Calculated properties

Compound, Symmetry, Case, Functional, Remark, Calculated band gap [eV], experimental value
ordered BaTe0.5Se0.5, P4/mmm, -, HSE, -, 1.65, -
CaMoO4 (calcium molybdate), I41/amd, "(110) surface plane, 10.4 Å slab", HSE, -, 5.29, "bulk CaMoO4 (tetragonal scheelite, I41/a): band gap 3.79 eV (powder, UV-vis diffuse reflectance)"
Ni8P, I4/mmm, "(110) surface plane, 10.3 Å slab", HSE, -, 0.00, -
Nb2O3 (niobium(III) oxide), C2/c, "(100) surface plane, 8.2 Å slab", HISS+SOC, doubtful, 0.27, -